First-principles data

ordered InGa0.5Al0.5O3 (Cm); GGA-PBEsol; lattice parameter a: 12.27 angstrom; unit-cell parameter b: 3.200 angstrom; unit cell dimension c: 5.952 angstrom; D_calc: 6.042 g/cc; average distance from each atom to its closest neighbor: 1.916 angstrom; β (conventional cell): 96.64 deg
niobium tungsten titanium oxide (NbWTi2O8) (Pm); r²SCAN; lattice parameter a: 4.765 angstrom; unit-cell parameter b: 2.898 angstrom; unit cell dimension c: 9.522 angstrom; D_calc: 6.319 g/cc; average distance from each atom to its closest neighbor: 1.950 angstrom; β (conventional cell): 90.13 deg
Ho4Ni2InGe4 (C2/m); GGA-PBE; lattice parameter a: 15.46 angstrom; unit-cell parameter b: 4.229 angstrom; unit cell dimension c: 7.020 angstrom; β (conventional cell): 108.7 deg
Ta-V-Fe compound TaV2Fe9 (P4/mmm); GGA-PBE; lattice parameter a: 3.996 angstrom; unit cell dimension c: 9.069 angstrom
ordered W0.5Mo0.5Te2 (Pmma), -0.5% uniaxial strain parallel to [001]; rVV10; lattice parameter a: 14.25 angstrom; unit-cell parameter b: 3.603 angstrom; unit cell dimension c: 6.204 angstrom; D_calc: 8.239 g/cc; average distance from each atom to its closest neighbor: 2.763 angstrom; shortest bond length from Mo to its first coordination sphere: 2.764 angstrom
CdPbAs2 (P-4m2), at 2 GPa; GGA-PBE; lattice parameter a: 4.407 angstrom; unit cell dimension c: 6.144 angstrom; D_calc: 6.531 g/cc; average distance from each atom to its closest neighbor: 2.660 angstrom
AuIn4 (Ccce), -1.5% biaxial strain in the (001) plane; GGA-PBE; lattice parameter a: 6.331 angstrom; unit-cell parameter b: 12.20 angstrom; unit cell dimension c: 6.629 angstrom; D_calc: 8.512 g/cc; average distance from each atom to its closest neighbor: 2.888 angstrom; shortest bond length from Au to its first coordination sphere: 2.888 angstrom
EuB2C (Pbam); PBE+U; lattice parameter a: 6.804 angstrom; unit-cell parameter b: 6.826 angstrom; unit cell dimension c: 4.154 angstrom
tantalum niobium oxide (TaNbO5) (Pm), +1.2% (010) biaxial strain; GGA-PBE; lattice parameter a: 3.913 angstrom; unit-cell parameter b: 3.868 angstrom; unit cell dimension c: 6.923 angstrom; D_calc: 5.832 g/cc; average distance from each atom to its closest neighbor: 1.931 angstrom; shortest bond length from Ta to its first coordination sphere: 1.936 angstrom
hafnium iron antimonide (HfFeSb) (Pmc21); GGA-PBE; lattice parameter a: 4.299 angstrom; unit-cell parameter b: 7.368 angstrom; unit cell dimension c: 6.782 angstrom
Co3TiHfGeSi3 (Pm); GGA-PBE; lattice parameter a: 5.958 angstrom; unit-cell parameter b: 3.899 angstrom; unit cell dimension c: 5.998 angstrom; D_calc: 7.584 g/cc; average distance from each atom to its closest neighbor: 2.393 angstrom; β (conventional cell): 118.4 deg
La4B2N5 (C2/m); GGA-PBEsol; lattice parameter a: 12.53 angstrom; unit-cell parameter b: 3.640 angstrom; unit cell dimension c: 9.090 angstrom; D_calc: 6.721 g/cc; average distance from each atom to its closest neighbor: 1.939 angstrom; β (conventional cell): 129.5 deg
A15 SnZr3; GGA-PBEsol; lattice parameter a: 5.570 angstrom; D_calc: 7.543 g/cc; average distance from each atom to its closest neighbor: 2.867 angstrom [lab value: a = 5.65 Å (A15, rapidly quenched)]
CaTlScN2 (R3m); GGA-PBEsol; lattice parameter a: 3.403 angstrom; unit cell dimension c: 23.32 angstrom; D_calc: 6.760 g/cc; average distance from each atom to its closest neighbor: 2.259 angstrom
TiSeTe, 2D sheet; GGA-PBE; lattice parameter a: 3.620 angstrom; unit-cell parameter b: 6.258 angstrom; average distance from each atom to its closest neighbor: 2.660 angstrom; thickness t measured between outermost atomic centres: 3.599 angstrom
ZrTaNbN3 (Imm2); r²SCAN; lattice parameter a: 3.147 angstrom; unit-cell parameter b: 4.438 angstrom; unit cell dimension c: 9.616 angstrom; D_calc: 10.07 g/cc; average distance from each atom to its closest neighbor: 2.199 angstrom; shortest bond length from N to its first coordination sphere: 2.157 angstrom
Si5CGe4 (Imm2), +1% biaxial strain in the (001) plane; GGA-PBEsol; lattice parameter a: 3.769 angstrom; unit-cell parameter b: 19.02 angstrom; unit cell dimension c: 5.224 angstrom; D_calc: 3.928 g/cc; average distance from each atom to its closest neighbor: 2.208 angstrom; shortest bond length from Si to its first coordination sphere: 1.913 angstrom
SnSi7C8 (P3m1); GGA-PBE; lattice parameter a: 3.157 angstrom; unit cell dimension c: 20.74 angstrom; D_calc: 3.817 g/cc; average distance from each atom to its closest neighbor: 1.904 angstrom
ordered Mg0.5Zn0.5O (R3m), -1.2% (0001) biaxial strain; GGA-PBEsol; lattice parameter a: 3.196 angstrom; unit cell dimension c: 15.85 angstrom; D_calc: 4.325 g/cc; average distance from each atom to its closest neighbor: 1.960 angstrom; shortest bond length from Mg to its first coordination sphere: 1.952 angstrom; maximum distance from Mg to its first-shell neighbors: 1.971 angstrom
Sc-Ni-Sn compound Sc2Ni2Sn (P4/mbm), -1.5% uniaxial strain parallel to [001]; GGA-PBE; lattice parameter a: 7.153 angstrom; unit cell dimension c: 3.352 angstrom; D_calc: 6.313 g/cc; average distance from each atom to its closest neighbor: 2.635 angstrom; shortest bond length from Sc to its first coordination sphere: 2.680 angstrom; maximum distance from Sc to its first-shell neighbors: 2.706 angstrom [lab value: unstrained Sc2Ni2Sn (P4/mbm): a = 7.093, c = 3.38 Å (diffraction)]
Zr-Fe-Zn compound Zr6Fe7Zn16 (Fm-3m); GGA-PBE; lattice parameter a: 12.13 angstrom
rhenium boride (Re3B) (Cmcm); r²SCAN; lattice parameter a: 2.901 angstrom; unit-cell parameter b: 9.351 angstrom; unit cell dimension c: 7.282 angstrom; D_calc: 19.15 g/cc; average distance from each atom to its closest neighbor: 2.230 angstrom; shortest bond length from Re to its first coordination sphere: 2.215 angstrom [lab value: a = 2.89, b = 9.313, c = 7.258 Å (diffraction, on the paper's own axes), density = 19.4 g/cm³]
ordered SnSe0.75S0.25 (Pm-3m), +3.6% (111) biaxial strain; GGA-PBE; lattice parameter a: 6.084 angstrom; D_calc: 5.503 g/cc; average distance from each atom to its closest neighbor: 3.042 angstrom; shortest bond length from S to its first coordination sphere: 3.042 angstrom; maximum distance from S to its first-shell neighbors: 3.042 angstrom; εzz (z normal to the (111) plane): -3.424 %
ZrLi2TeO6 (R3); GGA-PBE; lattice parameter a: 5.223 angstrom; unit cell dimension c: 14.02 angstrom; D_calc: 4.942 g/cc; average distance from each atom to its closest neighbor: 1.972 angstrom [lab value: a = 5.172, c = 13.847 Å (powder XRD)]
ordered IrPdGe0.5Si0.5 (P3m1); GGA-PBE; lattice parameter a: 4.121 angstrom; unit cell dimension c: 6.197 angstrom; D_calc: 12.72 g/cc; average distance from each atom to its closest neighbor: 2.486 angstrom; shortest bond length from Ge to its first coordination sphere: 2.465 angstrom; maximum distance from Ge to its first-shell neighbors: 2.566 angstrom
praseodymium vanadium copper phosphide (Pr2V3Cu9P7) (Pm); GGA-PBE; lattice parameter a: 9.541 angstrom; unit-cell parameter b: 3.801 angstrom; unit cell dimension c: 9.556 angstrom; β (conventional cell): 119.8 deg
In2GeSiO7 (Cm), -1% uniaxial strain along [010]; GGA-PBEsol; lattice parameter a: 6.622 angstrom; unit-cell parameter b: 8.683 angstrom; unit cell dimension c: 4.864 angstrom; D_calc: 5.368 g/cc; average distance from each atom to its closest neighbor: 1.762 angstrom; shortest bond length from Si to its first coordination sphere: 1.614 angstrom
Ti4CN3 (Pmmm), -3% (010) biaxial strain; LDA; lattice parameter a: 2.882 angstrom; unit-cell parameter b: 4.249 angstrom; unit cell dimension c: 5.769 angstrom; D_calc: 5.770 g/cc; average distance from each atom to its closest neighbor: 2.037 angstrom; shortest bond length from C to its first coordination sphere: 2.037 angstrom
potassium lanthanum cadmium oxide (KLaCd2O4) (P4/mmm); GGA-PBEsol; lattice parameter a: 4.296 angstrom; unit cell dimension c: 6.946 angstrom; D_calc: 6.047 g/cc; average distance from each atom to its closest neighbor: 2.322 angstrom; shortest bond length from Cd to its first coordination sphere: 2.172 angstrom; maximum distance from Cd to its first-shell neighbors: 2.172 angstrom
Y2Tl2S3O (Pm); GGA-PBEsol; lattice parameter a: 6.630 angstrom; unit-cell parameter b: 3.804 angstrom; unit cell dimension c: 7.825 angstrom; D_calc: 6.142 g/cc; average distance from each atom to its closest neighbor: 2.595 angstrom; β (conventional cell): 106.8 deg
ordered NaAlSi0.5Ge0.5 (P4mm); GGA-PBE; lattice parameter a: 4.162 angstrom; unit cell dimension c: 7.390 angstrom; D_calc: 2.603 g/cc; average distance from each atom to its closest neighbor: 2.776 angstrom
In3GaSe3S (P3m1); PBE+D3(BJ); lattice parameter a: 3.925 angstrom; unit cell dimension c: 16.45 angstrom; D_calc: 5.168 g/cc; average distance from each atom to its closest neighbor: 2.586 angstrom; shortest bond length from S to its first coordination sphere: 2.545 angstrom; maximum distance from S to its first-shell neighbors: 2.545 angstrom